Sr3CaRu2O9 (P21/c): calculated and measured properties

Volume: calculated: r2SCAN 13.12 Å³/atom | expt.: 13.14 Å³/atom (diffraction)